Computed values

elpasolite Cs2KVF6 by SCAN → computed Eg 0.00 eV
Ca-Pt-Ga-Sn compound Ca2Pt2GaSn3 [Cm], at 1.5 GPa by HISS+SOC → computed Eg 0.00 eV
C12H8Br2AuN4 [P-1] by HSE06+D3(BJ) (remark: doubtful: a missing or small moment may come from starting with too little spin, or none) → computed Eg 0.00 eV
KTlCl4 [I41/a], +1.5% biaxial strain in the (100) plane by HSE → computed Eg 3.84 eV
PtRuF6 [P312], on the lattice of NiRuF6 by GGA-PBEsol → computed Eg 0.00 eV
BaCaAl4Se4Te4 [C222], +1.5% uniaxial strain along [010], other dimensions held by r²SCAN → computed Eg 2.49 eV
LiBiO2 (lithium bismuth oxide) [P2_1/m] by HSE06+D3(BJ) → computed Eg 3.32 eV
Fe4CoSn2 [R-3m], at 12 GPa by LAK → computed Eg 0.00 eV
C5OsSe5 [C2/c], on the lattice of C5FeSe5 by GW (G₀W₀@r²SCAN) → computed Eg 1.99 eV
Hf2Ge (hafnium germanide) [I4/mcm], +1.6% biaxial strain in the (110) plane by r²SCAN+SOC → computed Eg 0.00 eV [experiment: unstrained Hf2Ge (I4/mcm): band gap = 0 eV (metallic, no gap)]
In-Hf-Rh compound In3HfRh8 [P3m1], on the lattice of Cd3HfRh8 by GGA-PBEsol → computed Eg 0.00 eV
Pt-Cu-Al compound Pt4Cu3Al [I4/mmm], +2% biaxial strain in the (001) plane by r²SCAN → computed Eg 0.00 eV
Au-Al compound AuAl [P2_1/m] by mBEEF → computed Eg 0.00 eV [experiment: band gap = 0 eV (monoclinic B31, metallic, no gap)]
Cr2GaN (chromium gallium nitride) [R3m], no spin by SOGGA → computed Eg 0.00 eV
C6Cl4S4 [P2_1/c] by HSE06+D3(BJ) → computed Eg 2.03 eV
W-Al compound WAl2 [I4/mmm] by HSE → computed Eg 0.00 eV
B2Al2P3Sb [Cm] by PBEsol+D3 → computed Eg 0.30 eV
C5H7N11O6 [P-1], at 3 GPa by SCAN+rVV10 → computed Eg 1.71 eV
KAuS2O8 [P-1] by HSE → computed Eg 3.59 eV
Rb5AuO2Se [P4/mmm] by DD-PBE0 → computed Eg 3.52 eV
CdHgV2O6 (cadmium mercury vanadium oxide) [P1] by HSE12s → computed Eg 2.13 eV
Cu3Ag [Pm-3m], on the lattice of Pt3Ag by HSE → computed Eg 0.00 eV
Lu-Co-Ga compound LuCoGa5 [P4/mmm], +1.6% uniaxial strain along [110], other dimensions held by GGA-PBEsol → computed Eg 0.00 eV [experiment: unstrained LuCoGa5 (P4/mmm): band gap = 0 eV (a metal, no gap)]
Ca2CdAsBi [Cmc2_1], on the lattice of Ca2CdSbBi by HSE → computed Eg 0.70 eV